Computed values

Calculations on ZrPtGe (F-43m) (at 6 GPa) with GGA-PBEsol yield an average volume per atom of 18.5 A^3/atom. Experiment gives ZrPtGe (Pnma) at ambient pressure a volume of 16.91 Å³/atom (295 K, diffraction).
Calculations on B1 lead sulfide with GGA-PBE yield an average volume per atom of 27.6 A^3/atom. In experiments on it, the volume is 25.98 Å³/atom (200 K, diffraction).
With PBEsol+D3, we obtain for defect chalcopyrite HgAl2Se4 an average volume per atom of 24.9 A^3/atom. In experiments on it, the volume is 24.99 Å³/atom (diffraction).
With EAM (force field), we obtain for beta1-Cu3Al (Fm-3m) (at 15 GPa) an average volume per atom of 10.6 A^3/atom.
Calculations on Ga2AlSb3 (I-4m2) with PET-OMAD-S (machine-learned potential) yield an average volume per atom of 28.7 A^3/atom.
With GGA-PBE, we obtain for NaNCO (R3m) an average volume per atom of 14.9 A^3/atom. Measurements on it find a volume of 13.93 Å³/atom (diffraction).
Calculations on zinc-blende ZnS (F-43m) (+1.5% uniaxial strain along [001]) with PET-OMat-S (machine-learned potential) yield an average volume per atom of 20.3 A^3/atom. Experiment gives unstrained ZnS (F-43m) a volume of 20.51 Å³/atom (diffraction).
Calculations on hexagonal Na3Sb (P63/mmc) (+1% biaxial strain in the (0001) plane) with PET-OMat-S (machine-learned potential) yield an average volume per atom of 30.5 A^3/atom. Experimentally, unstrained Na3Sb (P63/mmc) has a volume of 29.48 Å³/atom (diffraction).